Formula; Space group; Functional; Atomic volume [Å3/atom]; experiment
triclinic CuFO3Ru; P-1; DFT-r2SCAN; 11.4; -
orthorhombic Rb2S4W; Pnma; r2SCAN+rVV10; 29.8; volume = 29.87 Å³/atom (diffraction)
trigonal Br6KPuRb; P-31c; r2SCAN+rVV10; 39.8; -
tetragonal CaMgSe2; P4/mmm; DFT-r2SCAN; 23.5; -
cubic CrF6In2Na; Fm-3m; r2SCAN+U; 14.9; -
triclinic C11H9Cl2NO6; P-1; r2SCAN+rVV10; 10.1; -
monoclinic CsHgI6Sc; C2; r2SCAN+rVV10; 46.0; -
CrBr2; C2/m; r2SCAN+U+rVV10; 26.7; -